DFT results

With DFT (LDA), we obtain for Ge1 Si1 (space group No. 51) (+2% isotropic strain within the (010) plane) an energy relative to the unstrained cell of 9.996 meV/atom and a mean in-plane stress, positive in tension of 3.747 GPa.

With DFT-PBE, we obtain for CrMn4In (space group P63mc) a net moment of 0.1 μB/atom.

Calculations on LaYO3 (space group P3m1) (-1.2% biaxial strain in the (0001) plane) with HSE06@PBE yield a calculated smallest direct gap of 6.337 eV.

With DFT (LDA), we obtain for Ni1 Pt1 Te2 (space group No. 164) (uniaxial [1-100] strain of -1.5%) a calculated band gap of 0.0 eV.

Calculations on RuO4 (space group C2/c) (-1.6% uniaxial strain along [001]) with HSE06@PBE yield a calculated band gap of 3.7 eV.

With SevenNet-l3i5 (machine-learned potential), we obtain for Co4 Fe5 Ni3 Pt2 (space group No. 99) (remark: doubtful: it relaxed to a cell whose proportions differ from the given one's by over 8%; without LO-TO splitting) a top optical phonon of 335 cm-1.

With optB86b-vdW, we obtain for N4 Nb2 Ta1 Ti1 (space group No. 123) (pressure: 1.5 GPa) a density of states within about 0.2 eV of the Fermi level of 0.474 states/eV per atom.

Calculations on Ag5 Ni1 Sn2 (space group No. 6) with PET-OMat-S (machine-learned potential) yield a lowest optical phonon at the zone centre (negative if imaginary) of 47.21 cm⁻¹.

With PET-OMat-S (machine-learned potential), we obtain for K2CrAgBr6 (space group Fm-3m) a lowest optical phonon at the zone centre (negative if imaginary) of -39.98 cm⁻¹.

Calculations on Co1 Ni2 Si6 (space group No. 71) (uniaxial [100] strain of +3%) with DFT-PBEsol yield a lattice constant a of 3.892 Å, a lattice constant b of 5.263 Å, a lattice constant c of 11.33 Å, a density of 4.934 g/cm³, a mean distance to the nearest neighbour of 2.305 Å and a shortest distance from Co to its first shell of neighbours of 2.292 Å.

Calculations on wurtzite InP (space group P63mc) with DFT-PBE (remark: without LO-TO splitting) yield a top optical phonon of 316 cm-1. When InP (zincblende, F-43m) is measured, the highest zone-centre phonon is 308.2 cm⁻¹ (4.2 K, quoted from earlier work).

Calculations on Hf1 O8 Ti3 (space group No. 115) with HSE06+D3(BJ)-ATM yield a calculated band gap of 3.9 eV.

Calculations on Hf4Co7Ge6 (space group Im-3m) with DFT-PBE yield a density of states within about 0.4 eV of the Fermi level of 0.442 states/eV per atom.

Calculations on Br2 Mn1 (space group No. 12) (ε<sub>biax</sub> = +1.6% in the (001) plane, all other strains zero) with r²SCAN+rVV10 (remark: doubtful) yield a mean electron mass of 1.79 m_e.

Calculations on Cu7 In1 O4 (space group No. 166) with DFT-PBE yield a volume of 15 Å³/atom.

Calculations on theta-TaN (space group No. 187) with DFT-PBE yield a density of states at the Fermi level of 0.031 states/eV per atom.